Simulation summary

GFN1-xTB (tight binding) gives WSSe (R3m) a volume of 17.5 Å³ per atom.

DFT-LDA predicts that α-PbO2-type TiO₂ has a volume of 9.9 Å³ per atom. In experiments on TiO2 (P42/mnm), the volume is 10.38 Å³/atom (diffraction).

PET-OMat-S (machine-learned potential) gives InGaZnO4 (R3m) (+1.5% uniaxial strain along [1-100]) a volume of 12.2 Å³ per atom.

PET-OMat-S (machine-learned potential) gives Ga₈CuLu₂ (P4/mmm) a volume of 18.3 Å³ per atom.

RPBE predicts that Zn₃CuNi₂ (P4/mmm) (+2% (110) biaxial strain) has a volume of 13.1 Å³ per atom.

DFT (PBEsol) gives CdSnS2 (R-3m) a volume of 21.8 Å³ per atom.

BLYP predicts that karrooite (Ti₂MgO₅) has a volume of 12.1 Å³ per atom. Experiment gives Ti2MgO5 (Cmcm) a volume of 11.37 Å³/atom (diffraction).

LAK predicts that zinc blende SiGe has a volume of 22.2 Å³ per atom.